Simulation summary

tetragonal zirconium oxide(100), 9.1 Å thick
functional: HSE06
computed E_g: 4.31 eV
experiment: bulk ZrO2 (tetragonal, P42/nmc): band gap = 5.8 eV

AgAl3(111) (Pm-3m), 4.7 Å thick
functional: RPBE
remark: doubtful: it includes the strain energy of another functional's geometry
surface energy σ: 0.63 J m⁻²

SnHfO4(001) (P2_1/c), 5.4 Å thick
functional: MACE-MPA-0 (machine-learned potential)
surface energy σ: 1.23 J m⁻²

LaSr3Si8 (R32), gallium at the silicon position (Ga(Si)) (site 1 of 2), 1-in-16 replacement
functional: r2SCAN
density of states within about 0.4 eV of the Fermi energy: 0.263 states/eV per atom

ordered Ga0.2Al0.8Sb(11-20) (R3m), 8.7 Å thick
functional: r2SCAN
conduction band minimum below the vacuum level: 4.05 eV

HfZrGe2O8 (I-4), Bi substituting for Ge (site 2 of 2), 1 in 4
functional: WC
remark: doubtful: it includes the strain energy of another functional's geometry
substitutional energy: 3.62 eV

LiSbF2Br2 (Pmn21)
functional: LDA
computed E_g: 2.74 eV

orthorhombic palladium monosilicide(100), 16.6 Å thick
functional: MACE-MPA-0 (machine-learned potential)
surface energy σ: 1.49 J m⁻²

Al2CS(11-20) (P3m1), 3.5 Å thick
functional: PBE
mean nearest-neighbor separation: 1.965 angstrom
separation of the film's two opposite outermost atomic planes: 1.949 angstrom
smallest interatomic separation: 1.861 angstrom

Au3AgCs4O4 (Fmm2)
functional: SevenNet-l3i5 (machine-learned potential)
bulk modulus: 23 GPa

ordered GaP0.2As0.8 (Cm), indium at the gallium position (In(Ga)) (site 3 of 5), 1-in-15 replacement
functional: LDA
computed widest DOS gap near the Fermi level E_F: 0.522 eV
computed energy of the lowest unoccupied state relative to the highest occupied state: 0.522 eV
experiment: undoped GaP0.2As0.8 (alloy, F-43m): band gap = 1.62 eV (300 K)

ReMoNbS6 (Cm), freestanding sheet, thickness of 2 layers
functional: r²SCAN+D3(BJ)-ATM
energy of cleavage: 0.32 J m⁻²

epsilon-dititanium nitride(001) (P4_2/mnm), 7.6 Å thick
functional: PBEsol
work function Φ: 2.64 eV

ordered MoGe0.5Si1.5(010) (Amm2), 9.1 Å thick
functional: PBEsol
work function Φ: 4.29 eV

In2TeSe (P4/mmm), (110) surface, 15.3 Å film
functional: AM05
work function Φ: 4.24 eV

In8Al3GaP12 (P1)
functional: PET-OMAD-S (machine-learned potential)
ΔH_f: -0.30 eV atom⁻¹

theta-aluminium oxide(100), 11.6 Å thick
functional: r2SCAN
conduction band minimum below the vacuum level: 1.94 eV
experiment: Al2O3 (phase not stated): electron affinity = 1.92 eV

MoTaS3Se (P3m1), neutral sulfur vacancy (V(S)) (site 2 of 3), vs. pure elements, 24 atoms/cell
functional: PET-OMat-S (machine-learned potential)
remark: doubtful: it includes the strain energy of another functional's geometry
defect formation enthalpy ΔH_f: 3.08 eV

HfZrNbN3 (C2), O substituting for N (site 1 of 3), 1 in 15
functional: PBE
unit-cell parameter a: 5.513 angstrom
lattice parameter b: 9.684 angstrom
c lattice constant: 3.191 angstrom
⟨d_NN⟩ (dopant site, 6-fold coordination): 2.386 angstrom
per-atom volume change ΔV/V_0: 0.414 %

NiCo2Fe3(110) (P4/mmm), 4.1 Å thick
functional: PBEsol
work function Φ: 4.66 eV

AlIn4P2As3(11-20) (R3m), 8.5 Å thick
functional: PBE
conduction band minimum below the vacuum level: 4.00 eV

ordered Ge0.1Si0.9 (Imm2)
functional: HSE06
computed widest DOS gap near the Fermi level E_F: 1.265 eV
computed energy of the lowest unoccupied state relative to the highest occupied state: 1.265 eV

ordered Mg0.5Cd0.5Te(11-20) (P3m1), 7.0 Å thick
functional: HSE06@PBE
IP: 6.09 eV

BiLiMg(110) (F-43m), 4.6 Å thick
functional: BLYP
remark: doubtful: it includes the strain energy of another functional's geometry
surface energy σ: 0.02 J m⁻²

NiFe2Ru (P4/mmm)
functional: PBE
remark: without LO-TO splitting
highest Γ-point phonon frequency: 236 1/cm

Sc2CO (R-3m), neutral C vacancy, 28-atom cell
functional: PBEsol
density of states within about 0.4 eV of the Fermi energy: 0.180 states/eV per atom

Pt2HfS6 (C2/m), freestanding sheet, 1-layer
functional: r²SCAN+rVV10
computed direct band gap: 1.638 eV

Ga5InP3Sb2As (Pm)
functional: PW91
ΔH_f: -0.27 eV atom⁻¹

Ge2CO2 (I-4m2), sheet, 2 layers
functional: PBE+D3(BJ)
computed direct band gap: 1.615 eV

GeSiO4 (P21/c), (010) surface, 6.5 Å film
functional: PBEsol
surface energy σ: 1.13 J m⁻²

NaCl-type lutetium monoselenide
functional: PBE+D3
V/N: 22.0 A^3/atom
experiment: volume = 21.67 Å³/atom (diffraction)

hexagonal cadmium(II) telluride
functional: r2SCAN
ΔH_f: -0.56 eV atom⁻¹
experiment: CdTe (F-43m): formation enthalpy = -101 kJ/mol, or -0.523 eV per atom (at 298 K, by metal solution calorimetry)